Calculated properties

Q: What does r2SCAN give for the (012) surface of orthorhombic HfO4Sn [P21212, orthorhombic]?
A: The surface energy σ is 1.66 J/m².

Task: estimate the r2SCAN result for Pt4Cu5Zn [P4/m].
Answer: elastic shear modulus 59 GPa and Young's modulus of elasticity 162 GPa

Task: estimate the r2SCAN result for orthorhombic H2O6V2Zn [Pnma, orthorhombic].
Answer: crystallographic density Dx 4.28 g cm⁻³, ΔE vs. competing phases 21 meV per atom and atomization energy per atom 4.97 eV atom⁻¹

Task: estimate the r2SCAN result for monoclinic Cl2S2Ta [C2/m, monoclinic].
Answer: total magnetic moment per atom 0.00 μB per atom

Q: What does r2SCAN give for trigonal B10Hf4Li2Mg2Na [P3m1, trigonal]?
A: The total magnetic moment per atom is 0.00 μB per atom.

Q: What does r2SCAN give for NaPd3O4 [Pmmm]?
A: The bulk modulus B is 123 GPa.

Q: What does PBE0 give for cubic FOY [F-43m, cubic]?
A: The ΔEf is -4.01 eV atom⁻¹.
When FOY (R-3m) is measured, the formation enthalpy is -1235 kJ/mol (powder, 298 K, oxide melt drop solution calorimetry).

Q: What does r2SCAN give for the (103) surface of AcRu2Ge2 [P4/nmm]?
A: The vacuum work function is 3.78 eV.

Task: estimate the r2SCAN result for AuGaO2 [R-3m] (elements: metals).
Answer: lowest energy change on exchanging the positions of two dissimilar atoms 5.11 eV

Q: What does HSE06 give for monoclinic GdO4Rb2Sc [Pc, monoclinic]?
A: The theoretical Eg is 4.49 eV.

Q: What does r2SCAN give for tetragonal CoOs3Si4Y2 [P42/mcm, tetragonal]?
A: The crystallographic density Dx is 9.43 g cm⁻³, the ΔE vs. competing phases is 3 meV per atom, the atomization energy per atom is 6.38 eV atom⁻¹ and the electronic density of states at the Fermi level N(EF) is 0.43 per eV per atom.

Q: What does r2SCAN give for the (11-20) surface of hexagonal Mo3N6Ti2 [P63/mcm, hexagonal]?
A: The vacuum work function is 3.93 eV.

Q: What does r2SCAN give for monoclinic LaO4Ta?
A: The crystallographic density Dx is 7.78 g cm⁻³, the ΔE vs. competing phases is -54 meV per atom and the atomization energy per atom is 7.40 eV atom⁻¹.

Task: estimate the r²SCAN+rVV10 result for orthorhombic Be15Se17 [Cmm2, orthorhombic].
Answer: ΔEf -0.84 eV atom⁻¹

Q: What does r2SCAN give for the (103) surface of tetragonal Co2La2O8SrTh [P4/mmm, tetragonal]?
A: The surface energy σ is 0.94 J/m².

Task: estimate the r²SCAN+U result for a neutral oxygen vacancy defect in monoclinic MnNiO6Si2 [P21/c, monoclinic].
Answer: vacancy-induced change in total magnetic moment 0.00 Bohr magnetons

Task: estimate the PBEsol result for rhombohedral BPd6Y2 [R-3m, rhombohedral].
Answer: bulk modulus B 156 GPa

Task: estimate the r2SCAN result for orthorhombic K2S2Zn [Ibam, orthorhombic].
Answer: total magnetic moment per atom 0.00 μB per atom

Task: estimate the r2SCAN result for B2 MnV (treated as non-magnetic).
Answer: atomic volume 11.6 Å3/atom
In experiments on MnV (Pm-3m), the volume is 12.19 Å³/atom (diffraction).

Q: What does r2SCAN give for monoclinic Ba2H2Ir3Ni4Y2 [C2/m, monoclinic]?
A: The ΔEf is -0.35 eV atom⁻¹.

Q: What does the study of a defect (r²SCAN+rVV10, against HSE06's band edges, with one trapped carrier's self-interaction removed) give for substitutional tellurium on the iodine site in orthorhombic GeI2 [Fddd, orthorhombic]?
A: The ΔHf of the defect at EF = E_VBM + Eg/2 in its most favorable growth limit is -0.25 eV.

Q: What does r2SCAN give for hexagonal Bi7O9Rb3Te3 [P63, hexagonal]?
A: The bulk modulus B is 20 GPa.

Task: estimate the r2SCAN result for the (0001) surface of hexagonal B3C13K2 [P6/mmm, hexagonal] (remark: on the first side of (0001), next to B and K).
Answer: r2SCAN E_act for surface dissociation of H2 (gas-phase initial state) 0.92 eV, r2SCAN H2* dissociation barrier 1.06 eV, energy of the H2 dissociation transition state with the r2SCAN functional 0.92 eV and EFS(H2 dissociation, adjacent fragments, r²SCAN) 0.84 eV

Q: What does r2SCAN give for orthorhombic AlFeZr [Imma, orthorhombic]?
A: The ΔEf is -0.40 eV atom⁻¹.

Task: estimate the r2SCAN result for Sc3AsSe [P4/nmm].
Answer: ΔEf -1.38 eV atom⁻¹

Q: What does r2SCAN give for the (230) surface of orthorhombic ordered In0.25Ga0.75Sb [Pmn21, orthorhombic]?
A: The surface energy σ is 0.45 J/m².

Task: estimate the r2SCAN result for IrPt2Al2 [I4/mmm].
Answer: atomic volume 14.2 Å3/atom

Q: What does HSE06 give for Li4Be3ZnSb4 [I-42m]?
A: The theoretical Eg is 1.36 eV.

Q: What does r2SCAN give for orthorhombic Al4PtRu3 [Pmmm, orthorhombic]?
A: The ΔEf is -0.88 eV atom⁻¹.

Task: estimate the r2SCAN result for the (001) surface of Ni4SnGe [P21/m] (no spin).
Answer: surface energy σ 1.34 J/m²

Task: estimate the r²SCANh result for TlAgZn14S16 [P3m1].
Answer: theoretical Eg 1.25 eV

Task: estimate the PBEsol result for Y2Mg11Si [P4/nmm].
Answer: atomic volume 22.9 Å3/atom